Benchmark for YCo12B6 (R-3m)

Net moment
- calculated, r2SCAN: 0.505 μB/atom
- calculated, PBE: 0.369 μB/atom
- lab: 0.278 μB (saturation moment per atom, SrNi12B6 type, polycrystal, average moment per Co)
- lab: 0.342 μB (saturation moment per atom, SrNi12B6 type, 4.2 K)
- lab: 0.2837 μB (saturation moment per atom, magnetization)

Lattice constant c
- calculated, PBE: 7.398 Å
- lab: 7.435 Å (SrNi12B6 type, 298 K)
- lab: 7.434 Å (SrNi12B6 type, 298 K)

Debye temperature
- calculated, r2SCAN: 604 K
- lab: 580 K (calorimetric, fit over 50-250 K)

Lattice constant a
- calculated, PBE: 9.38 Å
- lab: 9.435 Å (SrNi12B6 type, 298 K)
- lab: 9.443 Å (SrNi12B6 type, 298 K)
- lab: 9.437 Å (SrNi12B6 type, 298 K)